Relaxed structures from a DFT study of interstitial Ti in Si3N4 (P31c)

They can include metastable forms and reference structures, such as a clean host or a free molecule. Learned potentials proposed many of the starting structures, and made any amorphous part.

A periodic cell (N48Si36Ti, charge -1, atomic moments summing to 0.8 μB), relaxed in r2SCAN:
85
Lattice="3.8763 -6.7139 5.6197 -7.7525 0 5.6197 -3.8763 -6.7139 -5.6197" pbc="T T T"
N -3.951 -6.7 -3.983
N -2.626 -8.843 -2.605
N -6.338 -6.713 -2.591
N -2.682 -4.586 -2.587
N -1.715 -11.133 -1.263
N -5.046 -9.329 -1.289
N -8.784 -6.413 -1.288
N -5.532 -4.378 -1.309
N -1.189 -2.638 -1.301
Si -3.563 -8.401 -1.177
N -3.865 -6.711 -1.198
N -1.021 -6.34 -1.214
Si -5.484 -6.11 -1.198
Si -2.548 -5.578 -1.173
Si -1.357 -9.984 -0.013
Si -6.15 -9.613 0.034
Si -0.212 -7.244 -0.021
Si -5.215 -3.28 0.004
Si -2.319 -2.907 -0.016
Si -7.955 -7.172 0.07
N -2.638 -8.838 0.201
N -6.317 -6.639 0.175
N -2.69 -4.58 0.222
N -1.154 -10.776 1.518
N -1.013 -7.066 1.534
N -8.965 -6.921 1.453
N -5.011 -4.064 1.523
N -1.706 -2.323 1.525
Si 0.302 -11.726 1.644
N -5.527 -9.051 1.562
Si -10.4 -7.813 1.591
Si -2.6 -7.824 1.621
N -3.916 -6.743 1.619
Si -3.597 -5.052 1.632
Si -1.672 -0.59 1.634
Si -5.713 -7.238 1.713
Ti -7.757 -8.785 2.352
N -3.845 -11.218 2.496
N -7.805 -4.571 2.492
N -0.024 -4.486 2.496
Si -4.093 -12.904 2.815
Si -2.286 -10.518 2.802
Si -5.164 -10.176 2.819
Si -7.851 -6.391 2.845
Si -0.222 -6.187 2.799
Si -6.184 -4.061 2.834
Si 1.537 -3.852 2.831
Si -9.097 -3.503 2.792
Si -1.386 -3.453 2.801
N -6.515 -11.277 3.039
N -2.683 -8.845 3.013
N 1.427 -6.694 3.016
N -6.022 -6.111 3.005
N -2.646 -4.616 3.025
N -6.571 -2.239 3.01
N -5.02 -9.335 4.344
N -1.007 -6.405 4.34
Si -7.455 -1.753 4.405
Si -6.441 -12.326 4.457
Si -3.546 -8.405 4.454
N -3.819 -6.709 4.524
Si 2.244 -6.158 4.452
Si -2.529 -5.593 4.452
N -5.499 -4.293 4.464
Si -5.398 -6.007 4.552
N -7.755 -8.95 5.2
N -0.001 -8.948 5.286
N -3.861 -2.188 5.527
Si -6.183 -9.611 5.606
Si -0.234 -7.278 5.619
Si -5.256 -3.2 5.703
N -6.576 -11.29 5.821
N -2.62 -8.841 5.825
N -6.3 -6.75 5.828
N 1.402 -6.74 5.831
N -2.642 -4.584 5.843
N -6.597 -2.139 5.844
N -5.592 -9.049 7.145
N -1.033 -7.044 7.161
N -5.032 -4.103 7.206
Si -2.557 -7.907 7.287
Si -5.495 -7.321 7.263
N -3.86 -6.739 7.288
Si -3.541 -5.034 7.258
N -3.879 -6.739 10.063

A periodic cell (N48Si36Ti, charge -3, atomic moments summing to 0.8 μB), relaxed in r2SCAN with forces of up to 0.16 eV/Å left:
85
Lattice="3.8763 -6.7139 5.6197 -7.7525 0 5.6197 -3.8763 -6.7139 -5.6197" pbc="T T T"
N -3.924 -6.72 -3.97
N -2.704 -8.87 -2.585
N -6.338 -6.758 -2.583
N -2.658 -4.614 -2.567
N -1.669 -11.137 -1.274
N -5.065 -9.376 -1.278
N -8.782 -6.454 -1.262
N -5.538 -4.396 -1.298
N -1.171 -2.673 -1.253
Si -3.601 -8.434 -1.157
N -3.916 -6.741 -1.223
N -1.124 -6.4 -1.192
Si -5.522 -6.144 -1.175
Si -2.626 -5.591 -1.103
Si -5.195 -3.175 -0.064
Si -1.322 -9.995 -0.025
Si -6.205 -9.651 0.02
Si -0.153 -7.195 0
Si -2.362 -2.932 -0.011
Si -7.962 -7.273 0.069
N -2.609 -8.891 0.175
N -6.34 -6.713 0.182
N -2.785 -4.574 0.25
N -3.783 -6.793 1.443
N -1.127 -10.79 1.517
N -5.57 -9.196 1.529
N -8.872 -7.018 1.542
N -4.895 -3.608 1.515
N -1.731 -2.34 1.524
Si -2.54 -7.867 1.584
Si -10.364 -7.838 1.649
N -0.968 -7.113 1.556
Si -1.656 -0.613 1.644
Si 0.32 -11.748 1.667
Si -5.537 -7.044 1.771
Si -3.819 -5.025 1.761
N -3.814 -11.3 2.492
N -7.753 -4.551 2.51
N -0.016 -4.503 2.501
N -5.323 -5.544 2.601
Si -5.15 -10.287 2.747
Si -4.096 -12.976 2.823
Si -2.279 -10.557 2.8
Si -0.22 -6.203 2.813
Si -6.095 -3.973 2.811
Si 1.545 -3.843 2.831
Si -9.07 -3.515 2.839
Si -1.407 -3.489 2.803
Si -7.914 -6.267 2.897
N -6.493 -11.368 3.037
N -2.698 -8.892 2.979
N -2.671 -4.622 3.037
N -6.605 -2.193 3.023
Ti -6.862 -8.409 3.143
N 1.426 -6.723 3.077
N -5.058 -9.403 4.309
N -1.037 -6.381 4.346
Si -5.606 -6.218 4.254
Si -3.6 -8.397 4.387
Si -2.614 -5.624 4.439
Si -7.448 -1.767 4.449
Si -6.433 -12.363 4.466
N -3.888 -6.744 4.483
Si 2.253 -6.161 4.476
N -5.734 -4.375 4.526
N 0.029 -8.882 5.121
N -7.702 -8.944 5.241
N -3.902 -2.254 5.378
Si -0.225 -7.253 5.593
Si -6.141 -9.648 5.661
Si -5.281 -3.286 5.685
N -6.549 -11.324 5.843
N -2.654 -8.803 5.755
N -2.708 -4.628 5.832
N -6.304 -6.688 5.943
N 1.409 -6.71 5.865
N -6.556 -2.117 5.876
N -1.03 -7.076 7.145
N -5.557 -9.07 7.182
N -5.005 -4.066 7.242
Si -2.571 -7.923 7.257
Si -5.505 -7.31 7.29
N -3.868 -6.755 7.302
Si -3.573 -5.06 7.257
N -3.882 -6.754 10.104
